First-principles data

[DFT (r2SCAN)] Ga₁₁Ti₄Zn (114) surface in P4mm, No. 99: surface energy σ = 1.14 J/m2
[DFT (r2SCAN)] Au₂CaY₃ in Pmc2₁, No. 26: density = 7.21 g/cc, ΔE vs. competing phases = 14 meV/atom, atomisation energy per atom = 4.23 eV per atom, Fermi-level density of states = 0.85 per eV per atom
[DFT (r2SCAN)] Ba3Sn2 in P4/mbm, (210) surface: surface energy σ = 0.49 J/m2
[DFT (r2SCAN)] Pt2Mo-type MoNi₂ (015) surface, spin polarization neglected: surface energy σ = 2.92 J/m2
[DFT (r2SCAN)] monazite-type LaAsO4 in P21/c: ΔHf = -2.61 eV per atom; vs measured: formation enthalpy = -1556.9 kJ/mol, or -2.6894 eV/atom (298 K)
[DFT (r2SCAN)] Al₄C₄Si (011) surface in Pnma, No. 62: E_vac − E_VBM = 4.26 eV
[DFT-PBEsol] CaGe₂Ni₂Y in P3̄m1, No. 164: volume = 18.1 Å3/atom
[r2SCAN+rVV10] GeMn₂V in Fm3̄m, No. 225: largest site-resolved magnetic moment = 3.46 μB, μ_0M_s = 1.04 T, magnitude of the spin polarisation P at the Fermi energy = 43 %
[DFT (r2SCAN)] Ag₂CdS₃SeSi in Cm, No. 8: density = 4.79 g/cc, ΔE vs. competing phases = 25 meV/atom, atomisation energy per atom = 3.38 eV per atom
[rev-vdW-DF2] Br₃₂Ga₈Ge₃Sr in C2/m, No. 12: volume = 33.6 Å3/atom
[DFT (r2SCAN)] Fe₄Nb₄Si₇ (211) surface in I4/mmm, No. 139: work function Φ = 4.25 eV
[r2SCAN+rVV10] Cu₂GeSe₃TeZn in Cm, No. 8: magnetic moment = 0.00 μB/atom
[DFT (r2SCAN)] Ba₇Ir₆O₁₉ in C2/m, No. 12: volume = 14.5 Å3/atom; vs measured: volume = 14.58 Å³/atom (diffraction)
[r2SCAN0] alpha-O₃SiSr: ΔHf = -3.32 eV per atom; vs measured: formation enthalpy = -1633.9 kJ/mol (298 K)
[DFT (r2SCAN)] CdPd₁₆Si₁₅ in Cm, No. 8: ΔHf = -0.50 eV per atom
[DFT (r2SCAN)] Tb2HfAl9 in P4/mmm: volume = 18.3 Å3/atom
[r2SCAN+rVV10] AlBiO₆Te in P312, No. 149: ΔHf = -1.90 eV per atom
[DFT (r2SCAN)] Ge₂Hf₃ in P4/mbm, No. 127: ΔHf = -0.76 eV per atom
[DFT (r2SCAN)] Heusler Pd₂ScSn in Fm3̄m, No. 225: density = 8.93 g/cc, ΔE vs. competing phases = -36 meV/atom, atomisation energy per atom = 4.74 eV per atom, Fermi-level density of states = 0.42 per eV per atom
[DFT (r2SCAN)] Ca₃NTl in Pm3̄m, No. 221: ΔE for the lowest-energy site swap of two unlike atoms = 3.54 eV
[r2SCAN+U+rVV10] O₁₃V₆ (001) surface in C2/m, No. 12: work function Φ = 5.52 eV
[DFT (r2SCAN)] AlCo₄Fe₃ in Im3̄m, No. 229: volume = 11.4 Å3/atom
[r2SCAN+U] BFe₂O₄ warwickite in P2₁/c, No. 14: density = 4.44 g/cc, ΔE vs. competing phases = 25 meV/atom
[DFT (r2SCAN)] Ba₂O₃Ru (001) surface in Immm, No. 71: E_ads(H) on an anion = 0.58 eV
[r2SCAN+rVV10] N₂ScTa (101̄0) surface in P6₃/mmc, No. 194: work function Φ = 3.44 eV
[DFT (r2SCAN)] Cu₂InMg₆ in Immm, No. 71: magnetic moment = 0.00 μB/atom
[DFT (r2SCAN)] Gd3AuO6 in P-1: ΔHf = -2.91 eV per atom
[DFT (r2SCAN)] Al₁₈CrMn₈Ni₉ (111̄) surface in C2/m, No. 12: surface energy σ = 1.67 J/m2
[DFT (r2SCAN)] Mg₄NaPd₅ in P4/mmm, No. 123: volume = 16.2 Å3/atom
[DFT (r2SCAN)] C36 MgNi2 in P63/mmc (remark: the magnetic order is undecided): magnetic moment = 0.18 μB/atom
[r2SCAN+rVV10] GeMn₅Si₂ (100) surface in Cmcm, No. 63: surface energy σ = 1.88 J/m2
[r2SCANh] Cu₁₆Ge₈HgS₃₂Zn₇ in P4̄2m, No. 111: theoretical electronic band gap = 1.47 eV